IrSi3P3 (space group P1) / r2SCAN+rVV10 / calculated energy band gap 1.11 eV; vs lab value: IrSi3P3 (Cm): smallest direct gap = 1.8 eV (powder, diffuse reflectance)
Ta5MnRu6(001) (space group Immm) / r2SCAN (remark: on the TaMnRu2 side of (001), O next to Ta, H to Ru and Ta) / ΔE‡_diss(H2O*, r²SCAN) 0.30 eV / EFS(H2O dissociation, adjacent fragments, r²SCAN) -2.48 eV / energy of the H2O dissociation transition state with the r2SCAN functional -0.797 eV
HfZr2Rh3 (space group Cmcm) / r2SCAN+rVV10 / shear modulus G 30 GPa / modulus of elasticity in tension 85 GPa
Zr2InN (space group P6_3/mmc) / r2SCAN, for its lowest face / surface energy 1.47 J/m2 / work function 3.68 eV
MgHf4N5(001) (space group I4/m) / r2SCAN / surface energy γ 1.68 J/m2
Zn4O(AsO4)2 (space group P2_1/c) / r2SCAN / ρ_calc 5.15 g cm⁻³ / ΔE vs. competing phases 0 meV per atom / E_coh 4.02 eV atom⁻¹
ZnBeGe2N4(100) (space group Pc) / HSE06, as a correction to r2SCAN+rVV10 (remark: from the mean of two faces 0.6 eV apart) / ionization energy of the lowest-energy surface (HSE06) 6.74 eV / electron affinity χ calculated with HSE06 2.72 eV
orthorhombic perovskite CaVO3, element: O, face: (1 0 0) / r2SCAN+U / energy to create one oxygen vacancy on a crystal facet 2.43 eV